Computed values

Compound	Space group	Functional	Result	lab value
SiAs	P63/mmc	DFT-HSE06	theoretical direct band gap 2.30 eV; theoretical energy gap including spin-orbit interaction 0.94 eV	SiAs (C2/m): band gap = 1.45 eV (powder, diffuse reflectance)
Fe5(PO4)4	P-1	DFT-HSE06	theoretical direct band gap 1.10 eV	-
BNaO2	R-3c	DFT-HSE06	theoretical direct band gap 6.07 eV	-
orthorhombic LaFeO3	Pnma	DFT-r2SCAN	theoretical direct band gap 1.72 eV	-
HgK2Se4Sn	I-42m	DFT-HSE06	theoretical direct band gap 2.47 eV	-
AgAlCd2Se4	I-42m	DFT-HSE06	theoretical direct band gap 1.86 eV; theoretical energy gap including spin-orbit interaction 1.79 eV	-
CrP2O7	P21	DFT-HSE06	theoretical direct band gap 2.19 eV	-
CaAsP2	P-1	DFT-HSE06	theoretical direct band gap 0.44 eV; theoretical energy gap including spin-orbit interaction 0.44 eV; ρ_calc 3.46 g cm⁻³; energy relative to competing phases 11 meV/atom	-
Ag2CdSiTeSe3	Cm	DFT-HSE06	theoretical direct band gap 1.26 eV; theoretical energy gap including spin-orbit interaction 1.19 eV	-
AlSbTeZn	R3m	r2SCANh	theoretical direct band gap 2.15 eV; theoretical energy gap including spin-orbit interaction 1.92 eV; ρ_calc 4.91 g cm⁻³; energy relative to competing phases 11 meV/atom	-
ScMoO4	P-1	r2SCANh	theoretical direct band gap 1.77 eV; ρ_calc 4.99 g cm⁻³; energy relative to competing phases 51 meV/atom	-
S4TaTl3	I-43m	DFT-HSE06	theoretical direct band gap 3.27 eV; theoretical energy gap including spin-orbit interaction 2.68 eV	band gap = 2.6 eV